BiKSSe (11-20) in R3m, no. 160, 6.2 Å film by HSE06 hybrid DFT → electron affinity 3.11 eV
C2CsN5 (0 0 1) in C2/c, no. 15, 15.0 Å film by SevenNet-0+D3(BJ) (machine-learned potential) → surface energy 0.12 J/m²
Nb2Sb12Te21 in R-3, no. 148, far pair by MVS → net spin moment of the cell 4.011 μB, largest spin moment on one atom 1.477 μB
Hf2NbAg in P4/mmm, neutral Hf vacancy, 32-atom cell by HSE06 hybrid DFT → density of states within about 0.4 eV of the Fermi level 0.797 states/eV per atom
ZrV2Ga4 in I4/mmm, (101) surface, 8.0 Å film by DFT-LDA (remark: doubtful: it includes the strain energy of another functional's geometry) → surface energy 1.86 J/m²
Ga2La2Ni3 in P21/m, no. 11, neutral Ni_Ga, 28-atom cell, from the pure elements by DFT (PBEsol) → formation energy 0.93 eV
Mg2Si in Fm-3m by vdW-DF → volume 22.2 Å³ per atom; vs experimental value: volume 21.34 Å³/atom (diffraction)
Cu10InLa in Pmmm, no. 47, neutral V_Cu (site 1 of 5), 24-atom cell by DFT (PBEsol) → density of states within about 0.4 eV of the Fermi level 0.417 states/eV per atom
Nb2O5 in C2/m, no. 12, Cr_Nb, 1 in 8 by WC → net spin moment of the cell 1 μB, largest spin moment on one atom 0.855 μB
ordered AlP0.125As0.875 in R3, no. 146 by B3PW91 → calculated widest gap near the Fermi level 1.519 eV, calculated gap between filled and empty levels 1.519 eV
Ti3TaW4 in Cmm2 by r2SCAN meta-GGA → calculated band gap 0.00 eV
CoO6RaTe in P312, no. 149, neutral Ne_i, 27-atom cell, from the pure elements by DFT (PBEsol) → formation energy 0.71 eV